First-principles data

Compound & Space group & Case & Functional & Average volume per atom [Å³ per atom] & observed \\
\hline
Li2CuW2O8 & P-1 & -1.5% uniaxial strain along [100] & GGA-PBE & 11.1 & unstrained Li2CuW2O8 (P-1): volume 10.64 Å³/atom (diffraction) \\
Na₃AlCSe & No. 46 & - & SevenNet-0+D3(BJ) (machine-learned potential) & 18.3 & - \\
CrBiMoSb₃ & No. 6 & [100] axis strained uniaxially by +2.4% & MACE-MPA-0 (machine-learned potential) & 24.3 & - \\
Ba₂Au₃Bi₃O₈ & No. 155 & - & GGA-PBE & 17.4 & - \\
MgCoO2 & Pmmm & - & SevenNet-l3i5 (machine-learned potential) & 9.8 & - \\
Sn₂SSe₃ & No. 156 & - & PBE+D3(BJ) & 24.8 & - \\
B2 ScAl & - & +3% biaxial strain parallel to (111) & GGA-PBEsol & 19.8 & - \\
HfTa2NbC4 & I4/mmm & - & GGA-PBEsol & 11.2 & - \\